According to PW91, MgZn2O3 (P63mc) (at 6 GPa) has a conduction-band effective mass of 0.23 m_e.
At the LAK level, a sheet of PTeAsSe2 (+6% uniaxial strain in its plane, at right angles to a shortest lattice vector) (remark: doubtful: the k-points may have missed a band edge, or a crossing of bands) shows a valence band maximum below the vacuum level of 4.62 eV.
According to PET-OMAD-S (machine-learned potential), Ga2Al3P4As (R3m, rhombohedral) has a G_VRH of 41.56 GPa, a Hill-averaged Young's modulus of 105.8 GPa, an elastic stiffness coefficient c11 of 142.0 GPa, an elastic stiffness coefficient c12 of 50.16 GPa, an elastic stiffness coefficient c13 of 40.78 GPa and an elastic stiffness coefficient c33 of 151.3 GPa.
At the GGA-PBEsol level, wurtzite ZnS (P63mc, hexagonal) shows a density ρ of 4.203 g/cm3, a ⟨d_NN⟩ of 2.320 Å, a lattice parameter along the a axis of 3.783 Å, a c of 6.212 Å and a mean distance between the sulfur site and the 4 closest atoms of 2.321 Å. As measured, it has a density of 4.09 g/cm³ (wurtzite 2H, X-ray density) and a = 3.823 Å (298 K, powder X-ray diffraction).
At the GGA-PBE level, Na6Cl5I (Cmmm, orthorhombic) (+1.5% biaxial strain parallel to (001)) shows a calculated direct gap E_g,dir of 4.647 eV.
According to GGA-PBE, LaYAl2O6 (R32, rhombohedral) (-0.8% uniaxial strain parallel to [0001]) has a lattice parameter along the a axis of 5.369 Å, a c of 12.90 Å, a density ρ of 5.843 g/cm3, a ⟨d_NN⟩ of 2.001 Å, a shortest La–neighbor distance in the first coordination shell of 2.416 Å and a longest La bond length in the first coordination shell of 2.416 Å.
According to r²SCAN, SrCu2O3 (Cmmm, orthorhombic) has a softest optical mode frequency at q = 0 (negative if unstable) of 121.2 cm^-1.
At the GGA-PBEsol level, ZnSnO3 (R32) shows a conduction-band effective mass of 0.18 m_e.